DFT results

According to HSEsol, an ultrathin sheet of MnAsS4 (C2/m) (1-layer) has a work function of 5.73 eV.
At the r2SCAN level, the V8Mo (1 0 1) surface (I4/mmm) (5.6 Å thick film) shows a surface energy of 2.89 J/m².
At the MACE-MPA-0 (machine-learned potential) level, Mg2CoRhSi (Pmc21) shows a volume of 15.1 Å³ per atom.
According to HSE06, the HfTa4Si3 (1 0 1) surface (I4/mcm) (6.8 Å thick film) has a work function of 3.96 eV.
According to HSE06, BaNCOI (Pnma) has a lattice constant a of 8.664 Å, a lattice constant b of 4.658 Å, a lattice constant c of 11.96 Å, a density of 4.215 g/cm³, a mean distance to the nearest neighbour of 1.997 Å and a shortest distance between two atoms of 1.181 Å. As measured, BaNCOI (Pnma) has a = 8.545, b = 4.746, c = 11.601 Å (298 K, powder X-ray diffraction, on the paper's own axes).
At the mBEEF level, yttrium pyrogermanate (Y2Ge2O7) (C2/m) shows a computed band gap of 4.94 eV.
At the r2SCAN level, the PtPdNi2 (11-20) surface (R-3m) (4.0 Å thick film) shows a net moment of 0.67 μB per atom.
At the PBEsol level, the GaBNP (11-20) surface (P3m1) (7.9 Å thick film) shows a computed band gap of 1.31 eV.
According to r2SCAN, ordered Cd0.75Zn0.25S0.25Te0.5Se0.25 (Pm) has a volume of 29.2 Å³ per atom.
At the HSE06 level, Se substituting for Cl (4-fold site) in MgH2OCl2 (Pnma) (dopant: Se, 12.5%) shows a computed gap between filled and empty levels of 0.000 eV.
At the HSE12s level, the RbCuFCl2 (1 0 0) surface (I4/mcm) (10.9 Å thick film) shows a computed band gap of 0.00 eV.
At the r2SCAN+SOC level, V2Ru3Ir3 (P-6m2) shows a density of states within about 0.4 eV of the Fermi level of 1.014 states/eV per atom.